[DFT-PBEsol] PdAs2 [C2/c]: hole conductivity effective mass (directional harmonic mean) = 0.187 m₀
[HSE06@PBE] W4STe7 [Pm]: calculated minimum direct band gap = 1.076 eV
[PBE+D3(BJ)] Cd2Zn2Se2TeS [P3] (remark: doubtful: it includes the strain energy of another functional's geometry): formation energy per atom = -0.61 eV atom⁻¹
[DFT-PBEsol] cubic perovskite SrTiO3: atomic volume = 11.8 Å^3/atom [experiment: volume = 11.91 Å³/atom (diffraction)]